Task: estimate the WC result for AlB2N3 (I-4m2, No. 119) (under an applied pressure of 6 GPa).
Answer: calculated band gap 3.14 eV

Task: estimate the DFT (r2SCAN) result for tetragonal SrCuO2 (-0.8% (001) biaxial strain).
Answer: calculated band gap 0.00 eV
Experimentally, unstrained SrCuO2 (Cmcm) has a band gap of 1.42 eV (single crystal, 300 K, polarized absorption).

Task: estimate the HSE12s result for TiAgZnGa (Pmmm, No. 47).
Answer: calculated band gap 0.00 eV

Q: What does hybrid DFT (HSE06) give for Zn6SeSTe4 (I222) (-2.4% biaxial strain in the (010) plane, other dimensions held)?
A: The calculated band gap is 1.31 eV.

Task: estimate the HISS result for ZnCdSSe (Cm).
Answer: calculated band gap 2.55 eV
As measured, Cd0.5Zn0.5S0.5Se0.5 (wurtzite, P63mc) has a band gap of 2.43 eV (film, 300 K, optical transmission).

Task: estimate the sX-LDA result for GaAl3N4 (P-4m2) (-3.6% biaxial strain in the (001) plane, other dimensions held).
Answer: calculated band gap 4.14 eV
Experiment gives Al0.75Ga0.25N (alloy, wurtzite, P63mc) a band gap of 5.25 eV (film, 300 K, deep-UV photoluminescence).

Task: estimate the HISS+SOC result for GeSiC (Cm, No. 8).
Answer: calculated band gap 0.00 eV

Q: What does hybrid DFT (HSE06) give for ScMoSnN (P6_3mc, No. 186)?
A: The calculated band gap is 0.00 eV.

Q: What does revTPSS give for BaAg2S2 (P-3m1, No. 164)?
A: The calculated band gap is 0.99 eV.

Q: What does DFT-PBEsol give for Cd2CuInS4 (I-42m, No. 121)?
A: The calculated band gap is 0.25 eV.

Q: What does DFT (LDA) give for WMo2S5Te (P3m1, No. 156) (remark: doubtful: so small a gap may close between the k-points)?
A: The calculated band gap is 0.08 eV.

Q: What does MS1 give for L11 PtCu (R-3m) (+1.5% biaxial strain in the (11-20) plane)?
A: The calculated band gap is 0.00 eV.

Q: What does hybrid DFT (HSE06) give for AgBi3O6 (P2/m, No. 10)?
A: The calculated band gap is 1.51 eV.

Q: What does hybrid DFT (HSE06) give for BaLa2O4 (Fd-3m, No. 227)?
A: The calculated band gap is 4.86 eV.

Task: estimate the RS-DDH result for Ca2MgSe3 (Immm).
Answer: calculated band gap 3.55 eV

Q: What does DFT (LDA) give for Ca2Pt3Cu (R-3m, No. 166)?
A: The calculated band gap is 0.00 eV.